{"formula": "ordered Hf0.5Zr0.5O2", "sg": "I-4m2", "case": "(100) surface, d_slab = 8.0 Å", "xc": "PBEsol", "electron affinity χ [eV]": 2.79}
{"formula": "Pb3STe2", "sg": "P-3m1", "case": "(10-10) surface, d_slab = 3.9 Å", "xc": "PBE", "γ_surf [J m-2]": 0.43}
{"formula": "MgCd2Se3", "sg": "P6_3mc", "case": "(10-10) surface, d_slab = 7.5 Å", "xc": "PET-OMat-S+D3(BJ) (machine-learned potential)", "γ_surf [J m-2]": 0.45}
{"formula": "ZrPtSi", "sg": "F-43m", "case": "germanium at the silicon position, site fraction 1/8", "xc": "rev-vdW-DF2", "calculated largest eigenvalue gap in the neighborhood of the Fermi level [eV]": 1.458, "calculated gap between the highest occupied and lowest unoccupied levels [eV]": 1.458}
{"formula": "chalcopyrite AgInSe2", "case": "neutral missing indium atom, 32-atom cell, μi = μi(pure element)", "xc": "PBE", "ΔEf [eV]": 3.38}
{"formula": "PtSe2", "case": "hafnium at the platinum position in a sheet, site fraction 1/12", "xc": "LDA", "remark": "doubtful: it includes the strain energy of another functional's geometry", "substitution energy E_sub [eV]": -2.17}
{"formula": "Pt3S3Te2Se", "case": "sheet", "xc": "PBEsol", "remark": "doubtful: it includes the strain energy of another functional's geometry", "ΔE_mix vs. isostructural 2D PtSSe and 2D PtSTe [meV atom⁻¹]": -2.749}
{"formula": "NaBiS2", "sg": "R-3m", "case": "(11-20) surface, d_slab = 8.0 Å", "xc": "r2SCAN+D3(BJ)", "remark": "doubtful: it includes the strain energy of another functional's geometry", "γ_surf [J m-2]": 0.58}
{"formula": "ZrO2", "sg": "C2/m", "case": "(100) surface, d_slab = 6.3 Å", "xc": "rigid-ion Morse (force field)", "remark": "doubtful", "γ_surf [J m-2]": 1.37, "experimental value": "ZrO2 (phase not stated): mean surface energy = 0.6 J/m²"}
{"formula": "ZrCl3", "sg": "P63/mcm", "xc": "r2SCAN+D3(BJ)", "unit-cell edge length a [angstrom]": 6.344, "cell length c [angstrom]": 6.010, "experimental value": "a = 6.36 Å (β-TiCl3 type, X-ray diffraction)"}
{"formula": "TlAuP2", "sg": "R3m", "case": "neutral phosphorus on the thallium site, 28 atoms per supercell", "xc": "optB88-vdW", "DOS near EF (about ±0.4 eV) [states/eV per atom]": 0.498}
{"formula": "B2 CoAl", "case": "(110) surface, d_slab = 12.0 Å", "xc": "PBEsol", "electron work function [eV]": 4.97}
{"formula": "GaN", "case": "(11-20) surface, d_slab = 11.1 Å", "xc": "PBE0@PBE", "calculated minimum vertical band gap [eV]": 3.785, "experimental value": "bulk GaN (wurtzite, P63mc): band gap = 3.4 eV (optical)"}
{"formula": "GeBi2S2Te2", "sg": "R-3m", "case": "(10-11) surface, 10.6 Å film", "xc": "r²SCAN", "remark": "doubtful: it includes the strain energy of another functional's geometry", "γ_surf [J m-2]": 0.03}
{"formula": "ordered Al0.5In0.5P", "sg": "P-4m2", "xc": "SevenNet-0 (machine-learned potential)", "polycrystalline shear modulus in the Voigt-Reuss-Hill approximation [GPa]": 30.94, "VRH Young's modulus [GPa]": 81.08, "E_mix (ref. AlP and InP, both F-43m) [meV atom⁻¹]": 8.983, "Poisson's ratio from the Hill-averaged bulk and shear moduli": 0.310, "isotropic aggregate VP [km s⁻¹]": 5.582, "transverse sound velocity vt of the polycrystalline aggregate [km s⁻¹]": 2.929}
{"formula": "HfZrTiN3", "sg": "I4mm", "case": "neutral missing nitrogen atom (next to 4 Hf, 1 Ti and 1 Zr), 30-atom cell, μi = μi(pure element)", "xc": "PBE", "ΔEf [eV]": 3.32}
{"formula": "PbZr2SnO8", "sg": "Cmm2", "xc": "TPSS", "remark": "doubtful: it includes the strain energy of another functional's geometry", "formation enthalpy [eV atom⁻¹]": -2.36}
{"formula": "ordered W0.5Mo0.5Si2", "sg": "C2/m", "case": "(100) surface, d_slab = 12.2 Å", "xc": "r²SCAN", "DOS near EF (about ±0.2 eV) [states/eV per atom]": 0.415}
{"formula": "TiWO4", "sg": "Pc", "xc": "LDA", "remark": "doubtful: it includes the strain energy of another functional's geometry", "formation enthalpy [eV atom⁻¹]": -2.75}
{"formula": "Rh", "case": "(110) film, about 8 Å thick, with copper in place of the outermost rhodium", "xc": "rev-vdW-DF2", "DOS near EF (about ±0.2 eV) [states/eV per atom]": 1.418}
{"formula": "WTeS", "sg": "C2/m", "case": "sheet, 1 monolayer", "xc": "PBE+D3(BJ)", "ionization energy [eV]": 4.79}
{"formula": "ZrSi2", "sg": "Cmcm", "case": "germanium at the silicon position (next to 4 Si and 4 Zr), dopant: Ge, 12.5%", "xc": "r²SCAN", "remark": "doubtful: the k-mesh, or the interpolation on it, may be too coarse", "DOS near EF (about ±0.4 eV) [states/eV per atom]": 0.237}
{"formula": "Sr2SnS4", "sg": "Ama2", "case": "neutral missing strontium atom (6-fold site), 28 atoms per supercell", "xc": "PBEsol", "net spin magnetization integrated over the cell [μB]": 2, "largest atomic spin magnetic moment [μB]": 0.473}
{"formula": "Al2AsBi", "sg": "R3m", "case": "(11-20) surface, d_slab = 4.2 Å", "xc": "PBEsol", "calculated electronic band gap [eV]": 1.50}
{"formula": "ordered PtS0.5Te0.5", "sg": "R3m", "case": "sheet, 4-layer", "xc": "LDA", "energy of cleavage [J m-2]": 0.67}
{"formula": "HfZr3NbN5", "sg": "Imm2", "xc": "MACE-MPA-0 (machine-learned potential)", "Debye temperature derived from elastic moduli [K]": 521.1}
{"formula": "GeSiN2O", "sg": "P1", "case": "Sb substituting for Ge, 1 in 7", "xc": "r2SCAN+rVV10", "net spin magnetization integrated over the cell [μB]": 1, "largest atomic spin magnetic moment [μB]": 0.233}
{"formula": "MnGaGe", "sg": "P4/nmm", "xc": "PBEsol", "DOS near EF (about ±0.2 eV) [states/eV per atom]": 0.597, "near-EF spin polarization [%]": -4.88, "largest atomic spin magnetic moment [μB]": 2.128, "experimental value": "ordered moment = 1.66 μB (Cu2Sb type, for Mn, M(I) site)"}
{"formula": "ordered Cd0.25Mg0.5Zn0.25Se0.5Te0.5", "sg": "Cmm2", "xc": "PET-OMAD-S+D3(BJ) (machine-learned potential)", "transverse sound velocity vt of the polycrystalline aggregate [km s⁻¹]": 1.742, "Debye temperature derived from elastic moduli [K]": 193.0}
{"formula": "ordered InAl0.5Ga0.5O3", "sg": "R3", "xc": "PBE", "electron effective mass m* [m_0]": 0.21}
{"formula": "InAlAsSb", "sg": "R3m", "case": "Ga substituting for Al, 1 in 7", "xc": "PBEsol", "DOS near EF (about ±0.4 eV) [states/eV per atom]": 0.079}
{"formula": "MoSSe", "sg": "P6_3mc", "case": "sheet, 3-layer", "xc": "r²SCAN", "remark": "doubtful", "electron affinity χ [eV]": 5.75}